Simulation summary

crystal; symmetry; system; method; remark; result; observed
AlGaPd (100) surface; I4mm, tetragonal; 10.0 Å thick film; HSE06 hybrid DFT; doubtful: it includes the strain energy of another functional's geometry; E_surf 1.1 J/m2; -
Cu₆PdPt; P4/mmm, tetragonal; neutral Pd vacancy, 32-site supercell; r2SCAN meta-GGA; -; "avg. 1NN radial relaxation around the defect (+ outward, − inward) -0.051 Å; maximum host-atom displacement 0.053 Å"; -
Ga₅In₃S₄Se₄; P1, triclinic; P incorporated on the S sublattice (site 2 of 4), on 1 of 8 sublattice sites; HSE06+D3(BJ); doubtful: it includes the strain energy of another functional's geometry; substitutional energy 2.2 eV; -
BaO₄Te; P2₁/c, monoclinic; S incorporated on the O sublattice (site 2 of 4), on 1 of 32 sublattice sites; PBEsol+D3(BJ); -; "computed largest spacing between adjacent energy levels near the Fermi level 2.444 eV; computed ε(lowest unoccupied) − ε(highest occupied) 2.444 eV"; -
LaSb; P4/mmm, tetragonal; -; DFT (PBEsol); -; ΔHf -1.1 eV/atom; LaSb (Fm-3m): formation enthalpy -261.1 kJ/mol (300 K, direct-reaction isoperibol calorimetry)
AsCoS (010) surface; Pmn2₁, orthorhombic; 4.5 Å thick film; r2SCAN+SOC; -; average DOS within approximately ±0.2 eV of the Fermi level 0.511 states/eV per atom; -
CuFe₄Rh₅ (101) surface; P4/mmm, tetragonal; 8.8 Å thick film; HSE06 hybrid DFT; doubtful: it includes the strain energy of another functional's geometry; E_surf 2.4 J/m2; -
MoTi₂Zn₂Zr; Cmmm, orthorhombic; -; r2SCAN meta-GGA; -; "transverse elastic wave velocity in the polycrystal 2.557 km/s; Debye characteristic temperature from elastic data 335.3 K"; -
PdPtSeTe₃; -; neutral Te vacancy (site 1 of 3) in a sheet, 24-site supercell; HISS+SOC; doubtful; electron work function 5.8 eV; -
AlAs₆Ga₂In₃; Pm, monoclinic; neutral native Ga interstitial, supercell size: 24 atoms, reference: pure elements; rev-vdW-DF2; doubtful: it includes the strain energy of another functional's geometry; E_f 2.2 eV; -
CrTa₃ (110) surface; P4/mmm, tetragonal; 4.5 Å thick film; HSE06 hybrid DFT; doubtful; average DOS within approximately ±0.2 eV of the Fermi level 1.089 states/eV per atom; -
As₂Rh₂Y (100) surface; P4/nmm, tetragonal; 6.2 Å thick film; MS1; doubtful: it includes the strain energy of another functional's geometry; E_surf 1.2 J/m2; -
MoPt₂SSe₄Te; P1, triclinic; -; r2SCAN+rVV10; -; ΔH_mix relative to MoPt₂Se₅Te (Cm) and MoPt₂S₅Te (Cm) -0.679 meV/atom; -
AgCu₅; P4/mmm, tetragonal; -; EAM (force field); -; average volume per atom 13 Å^3/atom; -
Co₃Mn₂Si; Cmmm, orthorhombic; -; DFT (PBEsol); -; "average DOS within approximately ±0.4 eV of the Fermi level 0.567 states/eV per atom; DOS spin polarization near EF 71.43 %; Hill shear modulus 116.5 GPa; modulus of elasticity (Hill average) 299.4 GPa; maximum local spin moment 2.997 Bohr magnetons; VRH Poisson's ratio 0.285"; -
N₂PZr₄; Cmcm, orthorhombic; -; HSE06 hybrid DFT; -; average DOS within approximately ±0.4 eV of the Fermi level 0.373 states/eV per atom; -
Ga₈N₇P; Cm, monoclinic; neutral Ga vacancy (site 5 of 6), supercell size: 32 atoms, reference: pure elements; r2SCAN meta-GGA; -; E_f 6.3 eV; -
Al₃Hf₃Pd₂Rh; P6̄2m, hexagonal; -; HSEsol; -; computed Eg 0.0 eV; -
Ta₁₁W (010) surface; Cmmm, orthorhombic; 20.8 Å thick film; PET-OMat-S (machine-learned potential); -; E_surf 2.2 J/m2; -
Ca3Ag2Zn; Cmmm; (100) surface, 5.1 Å film; r2SCAN meta-GGA; -; average DOS within approximately ±0.2 eV of the Fermi level 0.843 states/eV per atom; -
Mo₂O₆TiV; R3, rhombohedral; Nb incorporated on the Ti sublattice, on 1 of 4 sublattice sites; r2SCAN meta-GGA; doubtful; "net spin magnetization integrated over the cell 3.002 Bohr magnetons; maximum local spin moment 1.802 Bohr magnetons"; -
S₄TeZr; -; free-standing 2D crystal; HSE06 hybrid DFT; -; electron affinity χ 4.7 eV; -
NaLiZnO2; C2/m; (100) surface, 15.8 Å film; DFT (PBEsol); -; electron affinity χ 2.3 eV; -
CuNbPt (112̄0) surface; P6̄m2, hexagonal; 10.8 Å thick film; r2SCAN meta-GGA; -; computed Eg 0.0 eV; -